Calculated properties

formula	symmetry	case	method	remark	result	lab value
Cs2AuMnF6	Fm-3m	-	PBE+U	-	maximum local spin moment 4.350 Bohr magnetons	-
Ba5CoCr4O14	P-3m1	-	r2SCAN meta-GGA	-	maximum local spin moment 2.720 Bohr magnetons	-
Ba2Mn2OSe2F2	I4/mmm	spins alternating (101) planes	DFT (PBE)	-	maximum local spin moment 4.443 Bohr magnetons; total energy relative to the ferromagnetically initialized calculation -167.7 meV per Mn atom	-
CoNiF4	Cmmm	-	DFT (PBEsol)	-	maximum local spin moment 2.547 Bohr magnetons	-
AgFeZn2F7	Imma	-	PBE+U	-	maximum local spin moment 3.800 Bohr magnetons	-
EuAg6In6	Immm	-	PBE+U	-	maximum local spin moment 6.750 Bohr magnetons	-
manganese metagermanate	R3c	-	DFT (PBE)	-	maximum local spin moment 4.386 Bohr magnetons	MnGeO3 (orthopyroxene (enstatite type), Pbca): ordered moment 4.37 μB (for Mn, 1.1 K, first Mn sublattice, neutron diffraction)
InFe3O6	R3	+3% biaxial strain in the (0001) plane	DFT-LDA	-	maximum local spin moment 3.820 Bohr magnetons	-
Y4Mn3ZnO12	P-1	-	PBE+U	-	maximum local spin moment 3.890 Bohr magnetons	-
MgCo7O8	P3m1	+0.75% uniaxial strain along [0001]	DFT (PBE)	not the ground state	maximum local spin moment 2.553 Bohr magnetons; strain energy 0.286 meV/atom; σ_uniaxial (tensile > 0) 1.073 GPa	-
Ba2Zr2Co3O8	I4/mmm	-	DFT (PBEsol)	doubtful	maximum local spin moment 1.299 Bohr magnetons	-
potassium trifluorocobaltate(II)	P4/mmm	-	HSE03	-	maximum local spin moment 2.774 Bohr magnetons	ordered moment 3.33 μB (powder, for Co, neutron diffraction)
cubic dipotassium hexabromorhenate	Fm-3m	-1% biaxial strain in the (111) plane	DFT (PBE)	not the ground state	maximum local spin moment 1.932 Bohr magnetons; strain energy 0.483 meV/atom; average in-plane normal stress (+ tensile, − compressive) -0.233 GPa	-
CaCr2CGe	Cmcm	-	DFT (PBE)	-	maximum local spin moment 0.000 Bohr magnetons	-
GdCu2Al10	Cmcm	-	PBE+U	-	maximum local spin moment 6.950 Bohr magnetons	-
CsVBr3	P6_3/mmc	+4.5% biaxial strain in the (10-10) plane	DFT-LDA	not the ground state	maximum local spin moment 2.515 Bohr magnetons	unstrained CsVBr3 (P63/mmc): ordered moment 1.87 μB (for V, neutron diffraction)
manganous sulfide	R-3m	+1.6% biaxial strain in the (0001) plane	RPBE	-	maximum local spin moment 4.054 Bohr magnetons	unstrained MnS (α, Fm-3m): ordered moment 5 μB (for Mn, 4.2 K)
BaFe2ZrO6	R3	-	DFT (PBEsol)	-	maximum local spin moment 3.642 Bohr magnetons	-
CsCoB3F12	Cm	-	r2SCAN meta-GGA	-	maximum local spin moment 2.800 Bohr magnetons	-
Na4FeGaO5	Cmcm	-	PBE+U	-	maximum local spin moment 4.210 Bohr magnetons	-
molysite (iron trichloride)	-	-	r²SCAN+rVV10	-	maximum local spin moment 3.947 Bohr magnetons	ordered moment 4.3 μB (for Fe, 4.2 K, neutron diffraction)
hexagonal perovskite rubidium nickel trichloride	-	-2.25% biaxial strain in the (0001) plane, other dimensions held	B3LYP	-	maximum local spin moment 1.631 Bohr magnetons	unstrained RbNiCl3 (P63/mmc): ordered moment 1.2 μB (for Ni, neutron diffraction)
EuSrVO4	I4mm	-	LAK	-	maximum local spin moment 6.232 Bohr magnetons	-
Ca2TiMnO6	P4/mmm	at 4 GPa	revPBE	not the ground state	maximum local spin moment 2.488 Bohr magnetons	-